Simulation summary

PBEsol predicts that ScGa2AlO6 [R3] has a me* of 0.37 m₀.
LDA gives Ag2NiSn [Fm-3m] (at 3 GPa) a near-Fermi-level density of states (DOS, window half-width ≈ 0.2 eV) of 0.467 states/eV per atom and a Fermi velocity averaged over the Fermi surface of 6.964 10⁵ m/s.
MACE-MPA-0 (machine-learned potential) gives MnPtAgGa [F-43m] a minimum optical phonon frequency ω_min at the Γ point (imaginary modes negative) of 85.52 cm-1.
PBE+D3(BJ) predicts that InP3O9 [Cc] (under biaxial strain of -0.8% in the (001) plane) has a calculated energy band gap of 4.34 eV. Measurements on unstrained InP3O9 (phase not stated) find a band gap of 5.6 eV.
PET-MAD-S 1.6 (machine-learned potential) predicts that NiSi2 [Fm-3m] (-1% uniaxial strain along [110]) has a mean atomic volume of 12.8 Å³/atom. Measurements on unstrained NiSi2 (Fm-3m) find a volume of 13.17 Å³/atom (diffraction).
PBE predicts that MnPd2Sb [P4/mmm] (spins antiparallel between neighbouring (110) planes) has a mean atomic volume of 16.8 Å³/atom. Experiment gives MnPd2Sb (Fm-3m) a volume of 16.57 Å³/atom (diffraction).
HSE06@PBE predicts that InGa2N3 [P3m1] has a calculated energy band gap of 1.53 eV.
PET-OMat-S+D3(BJ) (machine-learned potential) gives ordered MoS0.25SeTe0.75 [P3m1] a minimum optical phonon frequency ω_min at the Γ point (imaginary modes negative) of 18.04 cm-1.
r2SCAN gives CuGaSiO4 [C2/m] (remark: doubtful) a reciprocal of the direction-averaged inverse hole effective mass of 3.315 m₀.
PBE gives K3GaSe3 [P21/c] (under biaxial strain of -4.5% in the (010) plane) a mean atomic volume of 31.9 Å³/atom.
LDA gives K5SeCl3 [P-62m] a lattice parameter a of 9.810 angstrom, a lattice constant c of 4.355 angstrom, a density of 1.742 g/cc and a mean nearest-neighbour distance of 2.972 angstrom.
PBEsol gives Cr3Ge [Pm-3m] (-2.25% equibiaxial strain in (111), other strain components zero) a mean nearest-neighbour distance of 2.500 angstrom, a shortest Cr–neighbor distance in the first coordination shell of 2.500 angstrom and a longest Cr bond length in the first coordination shell of 2.538 angstrom.
HSE06@PBE predicts that Na2MgZnAs2 [P-4m2] (+1% biaxial strain in the (001) plane) has a calculated energy band gap of 1.28 eV.
PBEsol predicts that MnRu2Al [I4/mmm] (same cell size and shape as MnFe2Al) has a net spin moment of 0.00 μB per atom.
PET-OMat-S (machine-learned potential) predicts that TiSnSe4 [Cmmm] has a minimum optical phonon frequency ω_min at the Γ point (imaginary modes negative) of -57.53 cm-1.
PBE0@PBE predicts that KLuF4 [R-3m] has a calculated minimum direct energy gap of 10.62 eV.